Simulation summary

With HSE, we obtain for γ-Fe<sub>2</sub>SiO<sub>4</sub> (space group Fd-3m) a calculated direct gap E<sub>g</sub>^dir of 3.21 eV, a volumetric mass density of 4.85 g/cm^3 and an energy relative to the most stable decomposition products of 27 meV atom⁻¹. When Fe2SiO4 (Fd-3m) is measured, the density is 4.85 g/cm³ (spinel). Calculations on the (1 0 3) ZnAl<sub>2</sub>Se<sub>2</sub>S<sub>2</sub> surface (space group Imma) with r²SCAN yield a surface energy γ of 0.55 J/m2. With r²SCAN, we obtain for Ti3SnO8 (space group P2) a formation energy from the elements of -2.94 eV per atom. Calculations on AlSbO4 (space group Cmmm) with r²SCAN yield an average volume per atom of 10.2 Å³ per atom. With r²SCAN, we obtain for the (0001) Al<sub>3</sub>BC surface (space group P6<sub>3</sub>/mmc) (remark: may be polar) a surface energy γ of 1.81 J/m2. With r²SCAN, we obtain for Rb<sub>2</sub>MnSe<sub>3</sub> (space group Cmcm) (remark: the magnetic order is undecided) a maximum local moment m<sub>max</sub> of 3.24 μ_B, a net magnetization of 0.19 T, an abs(P(E<sub>F</sub>)) of 97 % and a lowest energy among non-FM spin configurations, referenced to FM of 1 meV per magnetic atom. With HSE, we obtain for stannite-type CuZn<sub>2</sub>GaSe<sub>4</sub> a calculated direct gap E<sub>g</sub>^dir of 1.80 eV. With HSE, we obtain for LiVN<sub>2</sub> (space group Pna2<sub>1</sub>) a calculated direct gap E<sub>g</sub>^dir of 2.68 eV. Calculations on β-KSiH3 (space group Pnma) with r2SCAN+rVV10 yield a net spin moment of 0.00 μB per atom. Calculations on the (001) surface of CaNb3O8 (space group Cm) with r²SCAN yield a surface energy γ of 0.71 J/m2. Calculations on the (1 0 1) CsNa<sub>3</sub>P<sub>4</sub>O<sub>12</sub>·4H<sub>2</sub>O surface (space group Imm2) with r2SCAN+rVV10 yield a surface energy γ of 0.40 J/m2. With r²SCAN, we obtain for DyFe2Al10 (space group Cmcm) an average volume per atom of 15.3 Å³ per atom. With r²SCAN, we obtain for the (012) surface of YTaN2 (space group Pnma) a workfunction of 2.77 eV. Calculations on TlBi<sub>2</sub>F<sub>7</sub> (space group Cmmm) with HSE yield a calculated direct gap E<sub>g</sub>^dir of 4.96 eV. Calculations on RbSbS3 (space group P21) with diffusion Monte Carlo on cohesion (with LDA's fixed nodes) yield a DMC atomization energy per atom of 3.13 eV per atom. With HSE, we obtain for Ag<sub>2</sub>GaAlS<sub>4</sub> (space group I-4) a net spin moment of 0.00 μB per atom. With r²SCAN, we obtain for NaScSe2 (space group R-3m) a net spin moment of 0.00 μB per atom. With r²SCAN, we obtain for Zr<sub>6</sub>Ni<sub>20</sub>P<sub>13</sub> (space group P-6) a formation energy from the elements of -0.94 eV per atom. Calculations on the (01-14) surface of Sc3OsCu2 (space group P-3m1) with r²SCAN yield a workfunction of 3.68 eV. Calculations on the (102) surface of CaNi4As3 (space group P4/mmm) (no spin) with r²SCAN yield a surface energy γ of 0.55 J/m2. With r2SCAN+rVV10, we obtain for orthorhombic SiP an average volume per atom of 20.8 Å³ per atom. Measurements on it find a volume of 20.64 Å³/atom (293 K, diffraction). Calculations on Y<sub>3</sub>CoO<sub>6</sub> (space group Cmc2<sub>1</sub>) with HSE yield an average volume per atom of 13.2 Å³ per atom. Calculations on the (1 0 0) Na<sub>6</sub>MgCl<sub>8</sub> Suzuki phase surface with r²SCAN yield a surface energy γ of 0.21 J/m2. With r2SCAN+DMFT at 600 K with a fixed double counting, we obtain for Mn<sub>3</sub>Fe<sub>2</sub>Si<sub>3</sub> (space group P6<sub>3</sub>/mcm) (double counting: fixed, kelvin: 600) a spectral weight on magnetic ions normalised to the total at the poorer edge of the DMFT energy gap, assigned 0 if there is no gap or a broad band sets it of 0.00 %.